Computed values

Compound & Symmetry & Case & Functional & Result & experiment \\
\hline
Mn3GeC & Pm-3m & - & r2SCAN & mean atomic volume 12.8 Å³/atom & Mn3GeC (I4/mcm): volume 11.68 Å³/atom (diffraction) \\
CrF$_{3}$Rb & P3$_{1}$21 & - & r2SCAN+U & crystal density 4.25 g/cm^3 & - \\
Be2Ga2O5 & C2/c & - & r2SCAN & calculated band-gap energy 4.70 eV & - \\
AsNa$_{7}$Te$_{2}$ & I4/mmm & - & r2SCAN & net magnetization 0.00 μB/atom & - \\
B$_{4}$Mn$_{4}$O$_{16}$Pb$_{3}$Sr & Pm & - & r2SCAN+U & crystal density 5.99 g/cm^3; energy relative to competing phases 3 meV atom⁻¹ & - \\
OsSe$_{2}$ (osmium diselenide) & Pnnm & - & HSE06+D3 & net magnetization 0.00 μB/atom & - \\
Cr$_{2}$O$_{6}$Si & P4$_{2}$/mnm & - & r2SCAN+U & net magnetization 0.44 μB/atom & - \\
HgTiO3 & R-3 & - & r2SCAN & enthalpy of formation -2.10 eV per atom & - \\
MgSeO$_{4}$ (magnesium selenate) & Cmcm & - & r2SCAN & mean atomic volume 12.1 Å³/atom & - \\
ZnCrO4 & Fd-3m & - & r2SCAN & enthalpy of formation -1.67 eV per atom & - \\
Cs18Cu5O6Te6 & P1 & - & r2SCAN & mean atomic volume 41.1 Å³/atom & - \\
zinc blende cobalt(II) oxide & F$\bar{4}$3m & - & PBE & mean atomic volume 11.3 Å³/atom & CoO (Fm-3m): volume 9.65 Å³/atom (diffraction) \\
ErIrPtSi$_{2}$ & P4/nmm & - & PBE & mean atomic volume 16.9 Å³/atom & - \\
AlO$_{5}$SmSr$_{2}$ & Fmmm & - & HSE06 & enthalpy of formation -3.12 eV per atom & - \\
CLa$_{3}$Mg & Pm$\bar{3}$m & - & r2SCAN & crystal density 5.04 g/cm^3; energy relative to competing phases 53 meV atom⁻¹; cohesive energy (E$_{coh}$) 4.35 eV per atom; N(E$_{F}$) 1.33 per eV per atom & - \\
Hf$_{2}$MgN$_{5}$Ta & Cm & - & HSE06 & calculated E$_{g}$^dir 3.52 eV & - \\
LiLuO$_{2}$ & R$\bar{3}$m & - & PBE0 & net magnetization 0.00 μB/atom & - \\
In3PH2Te3 & P1 & - & r2SCAN & crystal density 4.50 g/cm^3; cohesive energy (E$_{coh}$) 2.71 eV per atom & - \\
Mn$_{3}$O$_{10}$V$_{3}$ & P$\bar{1}$ & - & r2SCAN+U & mean atomic volume 11.5 Å³/atom & - \\
AlIn$_{2}$N$_{3}$ & Cmc2$_{1}$ & - & r2SCAN & calculated E$_{g}$^dir 1.36 eV & - \\
AlLu$_{3}$Pt$_{5}$ & P$\bar{6}$2m & no spin & PBE & enthalpy of formation -1.18 eV per atom & - \\
monoclinic zirconia & P2$_{1}$/c & - & PBEsol & mean atomic volume 11.6 Å³/atom & volume 11.70 Å³/atom (diffraction) \\
MgSnTe$_{4}$Tl$_{2}$ & I$\bar{4}$2m & - & HSE06 with spin-orbit coupling & HSE06 band gap including spin-orbit coupling 0.79 eV; spin splitting at the top of the valence band with the HSE06 hybrid functional 0.000 meV; HSE06 Rashba coefficient α$_{R}$ at the VBM 0.04 eV Å; spin splitting at the bottom of the conduction band with the HSE06 hybrid functional 3 meV; valence-band-edge valley splitting calculated with HSE06 0.000 meV; E$_{g}$^dir − E$_{g}$ (HSE06+SOC) 0.02 eV & - \\
Ni$_{2}$PSi & Pmn2$_{1}$ & - & r2SCAN & rigidity modulus 60 GPa; Young's modulus of elasticity 161 GPa & - \\
CrZnAl2 & I4/mmm & no spin & r2SCAN & crystal density 5.25 g/cm^3; cohesive energy (E$_{coh}$) 3.07 eV per atom; N(E$_{F}$) 0.084 per eV per atom & - \\
FeMn$_{2}$O$_{4}$ & C2/c & - & r2SCAN & crystal density 4.98 g/cm^3; energy relative to competing phases 13 meV atom⁻¹; cohesive energy (E$_{coh}$) 5.14 eV per atom & - \\
Cs$_{2}$LaLuO$_{4}$ & C2/m & - & r2SCAN+rVV10 & mean atomic volume 19.2 Å³/atom & - \\
BaCu$_{2}$Se$_{4}$Si & Ama2 & - & PBE & net magnetization 0.00 μB/atom & - \\
GePtS & P2$_{1}$3 & - & PBE & enthalpy of formation -0.58 eV per atom & - \\
GeO$_{4}$Re & P2/c & - & r2SCAN & maximum atomic magnetic moment μ$_{max}$ 0.65 μ_B; spontaneous magnetization 0.00 T; energy advantage of parallel spin alignment over the best alternative arrangement -127 meV per magnetic atom & - \\
Sn2SbSe2I3 & C2/m & - & r2SCAN+rVV10 & crystal density 5.53 g/cm^3; energy relative to competing phases 12 meV atom⁻¹; cohesive energy (E$_{coh}$) 2.88 eV per atom & - \\
OsSSe & P2$_{1}$3 & - & PBE & enthalpy of formation -0.25 eV per atom & - \\